| formula | symmetry | system | functional | result | measured |
|---|---|---|---|---|---|
| TiSnS2Te2 | P3m1 | Ga substituting for Sn, 1 in 4 | r2SCAN+D3(BJ) | a 3.681 angstrom; unit cell dimension c 12.84 angstrom; avg. dopant–NN distance (3 neighbors) 2.406 angstrom; relative change in mean atomic volume -2.188 % | - |
| body-centered cubic Au | - | substitutional In, 1 in 32 | DFT-PBE | a 3.311 angstrom; avg. dopant–NN distance (8 neighbors) 2.880 angstrom; relative change in mean atomic volume 0.701 % | - |
| MgO | Fm-3m | - | DFT-PBE | a 4.254 angstrom; density ρ 3.478 g/cm3; average nearest-neighbor distance ⟨d_NN⟩ 2.127 angstrom; average distance d_avg from Mg to the 6 nearest atoms 2.127 angstrom | a = 4.21 Å (powder, X-ray diffraction), density 3.58 g/cm³ (Irtran 5) |
| CsCl-type PdMn | - | - | DFT-PBE | a 3.107 angstrom | a = 3.16 Å (β, CsCl type, approximate) |
| ordered WGe0.5Si1.5 | Cm, monoclinic | Ga at the Ge position, 16.7% Ga | DFT-r2SCAN | a 8.547 angstrom; b-axis length 3.238 angstrom; unit cell dimension c 6.478 angstrom; avg. dopant–NN distance (10 neighbors) 2.658 angstrom; relative change in mean atomic volume -0.007 % | - |
| Ni3Co3FeMn | P-4m2, tetragonal | - | DFT-PBEsol | a 3.510 angstrom; unit cell dimension c 6.883 angstrom | - |
| PtIr | R-3m, rhombohedral | Ag at the Pt position, 1 in 16 | DFT-r2SCAN | a 2.764 angstrom; unit cell dimension c 13.45 angstrom; avg. dopant–NN distance (12 neighbors) 2.776 angstrom; relative change in mean atomic volume 0.261 % | - |
| In3As2Sb | I-4m2, tetragonal | Sn at the Sb position, 1 in 5 | DFT-r2SCAN | a 4.415 angstrom; unit cell dimension c 18.85 angstrom; avg. dopant–NN distance (4 neighbors) 2.758 angstrom; relative change in mean atomic volume -0.404 % | - |